DFT results

| compound | space group | case | observed | functional | remark | result |
|---|---|---|---|---|---|---|
| Ti6PdSn | Pm-3 | Zr substituting for Ti, 1 in 24 | - | PET-OMAD-S (machine-learned potential) | - | ΔE_sub 0.1 eV |
| MgPt5Pd2 | C2/m | In incorporated on the Pd sublattice, 1 out of 8 | - | AM05 | - | D(E) averaged from about 0.4 eV below to about 0.4 eV above E_F 0.888 states/eV per atom |
| Mg10LaPd2 | P-1 | neutral Mg vacancy (8-fold site), 26-atom cell | - | r²SCAN+SOC | - | D(E) averaged from about 0.4 eV below to about 0.4 eV above E_F 0.477 states/eV per atom |
| FePd3 | C2/m | Cd incorporated on the Pd sublattice (site 3 of 3), 1 out of 24 | - | AM05 | - | D(E) averaged from about 0.4 eV below to about 0.4 eV above E_F 0.862 states/eV per atom; spin polarization near the Fermi level -47.41 %; cell spin magnetic moment 32.8 μ_B; maximum site-projected spin moment 3.341 μ_B |
| (100) BaMgBiH surface | P4/nmm | 9.4 Å thin film | - | HISS | - | electron affinity 2.0 eV |
| (11-20) InAuCuBi surface | P3m1 | 8.7 Å thin film | - | r2SCAN | - | D(E) averaged from about 0.2 eV below to about 0.2 eV above E_F 0.531 states/eV per atom |
| FrHPo | Amm2 | - | - | HISS | - | volume per atom 39 A^3/atom |
| NaSrCuF6 | P312 | neutral F vacancy, 27-site supercell | - | HSE06 | doubtful | calculated largest E_g near the Fermi energy 2.733 eV |
| (001) Sn3Se4 surface | C2/m | 18.6 Å thin film | - | vdW-DF2 | doubtful: it includes the strain energy of another functional's geometry | E_surf 0.4 J m⁻² |
| Pb2SeTe | C2/m | - | PbSe0.5Te0.5 (alloy, Fm-3m): band gap 0.3 eV (300 K, optical gap) | HISS | - | calculated band gap 1.1 eV |
| BiSbSSeTe | Pm | - | - | rev-vdW-DF2 | - | mixing energy relative to Sb2SSeTe and Bi2SSeTe in the P21/m structure 1.405 meV/atom |
| Ru2In3Pb | Fmmm | - | - | HSE06 | doubtful: the cell and its end members may not have kept one structure | mixing energy relative to RuIn2 and RuPb2 in the P4/mmm structure 6.275 meV/atom |
| Ba2ZnO3 | C2/c | - | - | MGGAC | - | calculated largest E_g near the Fermi energy 3.763 eV; calculated ε(lowest unoccupied) − ε(highest occupied) 3.763 eV |
| Ti2Cr2GaS8 | Imm2 | neutral Ga-on-Cr antisite, 26-atom cell, chemical potentials of the pure elements | - | SCAN+rVV10 | doubtful: it includes the strain energy of another functional's geometry | formation energy 1.3 eV |
| Hf2Nb4CN5 | P3m1 | neutral N-on-C antisite, 48-atom cell, from the pure elements | - | MACE-MPA-0 (machine-learned potential) | - | formation energy -1.8 eV |
| Hg4SSe3 | Pmm2 | neutral Hg vacancy (next to 1 S and 3 Se), 32-site supercell | - | HSE06 | - | calculated largest E_g near the Fermi energy 0.276 eV; calculated ε(lowest unoccupied) − ε(highest occupied) 0.000 eV |